Simulation summary

When Cl2 Co2 O1 (space group I-4m2, #119) is calculated with r2SCAN+rVV10, the average volume per atom is 18 Å³ per atom.
When ScAl2Si (scandium aluminum silicide) (space group P4/nmm, #129) is calculated with GGA-PBE, the average volume per atom is 17 Å³ per atom.
When Cu2BI5 (space group C2) is calculated with r2SCAN+rVV10, the average volume per atom is 30 Å³ per atom.
When CaCo2O4 (calcium cobalt oxide) (space group Cmcm, #63) is calculated with r2SCAN+U, the average volume per atom is 10 Å³ per atom.
When ZrMo2O8 (zirconium molybdenum oxide) (space group P-3m1, #164) is calculated with r²SCAN, the average volume per atom is 17 Å³ per atom. As measured, ZrMo2O8 (C2/c) has a volume of 13.00 Å³/atom (diffraction).
We ran r2SCAN+rVV10 on ordered Rb0.5K1.5PtC2 (space group P21/m, #11) and found that its average volume per atom is 24 Å³ per atom.
When intermetallic CsLiPt (space group P63/mmc, #194) is calculated with GGA-PBE, the average volume per atom is 30 Å³ per atom.
When CsNaO (cesium sodium oxide) (space group P4/nmm, #129) is calculated with GGA-PBE, the average volume per atom is 24 Å³ per atom.
We ran r²SCAN on FeNi3Al2Si2 (iron nickel aluminum silicide) (space group P1, #1) and found that its average volume per atom is 11 Å³ per atom.
When Rb2LiCuCl6 (space group Pnnm) is calculated with r2SCAN+rVV10, the average volume per atom is 24 Å³ per atom.
We ran r²SCAN on RbVO3 (rubidium vanadium oxide) (space group Pbcm, #57) and found that its average volume per atom is 17 Å³ per atom. Experiment gives it a volume of 17.18 Å³/atom (diffraction).
We ran r2SCAN+rVV10 on HgScBr3 (mercury scandium bromide) (space group P-3, #147) and found that its average volume per atom is 30 Å³ per atom.
We ran GGA-PBE on B6 Cs1 S3 (space group R-3, #148) and found that its average volume per atom is 14 Å³ per atom.
When K2MgCrF6 (potassium magnesium chromium fluoride) (space group P4/mmm, #123) is calculated with PBE+U, the average volume per atom is 14 Å³ per atom.
When O3 Te1 (space group Fd-3m, #227) is calculated with GGA-PBE, the average volume per atom is 16 Å³ per atom. As measured, O3 Te1 (R-3c) has a volume of 11.35 Å³/atom (diffraction).
We ran GGA-PBE on Ni2Ga3Sb2 (nickel gallium antimonide) (space group R-3m, #166) and found that its average volume per atom is 21 Å³ per atom.
When K2ZrSe3 (potassium zirconium selenide) (space group Cmc21, #36) is calculated with GGA-PBE, the average volume per atom is 34 Å³ per atom.
We ran r2SCAN+rVV10 on intermetallic MnBe12 (space group I4/mmm, #139) and found that its average volume per atom is 8 Å³ per atom.
We ran r²SCAN on Dy1 Po2 (space group Cmcm, #63) and found that its average volume per atom is 34 Å³ per atom.
We ran r2SCAN+rVV10 on Cs5Pb3F15 (space group P63mc) and found that its average volume per atom is 20 Å³ per atom.
We ran r²SCAN on Ni2Be2Si (nickel beryllium silicide) (space group P-4c2, #116) and found that its average volume per atom is 10 Å³ per atom.
When Co3 Li2 O8 Sb1 (space group R-3m, #166) is calculated with r2SCAN+U, the average volume per atom is 10 Å³ per atom.
When Zr4H3 (zirconium hydride) (space group I41/amd, #141) is calculated with r²SCAN, the average volume per atom is 15 Å³ per atom.
When Ca2Ge (space group Pnma) is calculated with r²SCAN, the average volume per atom is 28 Å³ per atom. Measurements on Ca2Ge (P63mc) find a volume of 31.39 Å³/atom (diffraction).